DFT results

AuLiI4 (P21/c, monoclinic), +1.5% (001) biaxial strain, out-of-plane dimension fixed | PBE+D3(BJ) (remark: doubtful) | hole mass (harmonic mean over directions): 1.083 m_e
indium antimonide (InSb) (Pa-3, cubic) | revPBE | volume: 34.3 Å³/atom [experiment: InSb (F-43m): volume = 33.85 Å³/atom (diffraction)]
ordered Hg0.5Zn0.5Te (P-4m2, tetragonal), +3% (110) biaxial strain, out-of-plane dimension fixed | DFT-PBE | mean distance to the nearest neighbour: 2.796 Å | shortest distance from Hg to its first shell of neighbours: 2.919 Å | longest distance from Hg to its first shell of neighbours: 2.919 Å
Ti2SiV (P4/mmm) | DFT (LDA) | density of states within about 0.2 eV of the Fermi level: 1.051 states/eV per atom
2H-tungsten diselenide, +2.4% (0001) biaxial strain, out-of-plane dimension fixed | DFT (LDA) | calculated smallest direct gap: 1.333 eV [experiment: unstrained WSe2 (P63/mmc): smallest direct gap = 1.62 eV (spectroscopic ellipsometry)]
TaNbP2 (P-3m1) | SevenNet-0 (machine-learned potential) | formation energy: -0.91 eV/atom
PbK2ClF6 (Fm-3m, cubic) | DFT-PBEsol | volume: 20.9 Å³/atom
HgCsSbSe3 (Cmc21, orthorhombic), (100)-plane biaxial strain: +1% | DFT (LDA) | hole mass (harmonic mean over directions): 0.492 m_e | energy relative to the unstrained cell: 0.690 meV/atom | mean in-plane stress, positive in tension: 0.395 GPa
ordered CdS0.25Se0.5Te0.25 (Cm, monoclinic) | DFT-r2SCAN | formation energy: -0.70 eV/atom
InNaClBr (Amm2, orthorhombic) | rev-vdW-DF2 | electron effective mass: 0.41 m_e
YBe2N2Cl (P-6m2, hexagonal) | DFT (LDA) | electron effective mass: 1.04 m_e
nickel bromide (NiBr2) (R-3m, rhombohedral), (0001)-plane biaxial strain: +0.8% | PBE+D3(BJ) | volume: 23.4 Å³/atom [experiment: unstrained NiBr2 (R-3m): volume = 24.21 Å³/atom (diffraction)]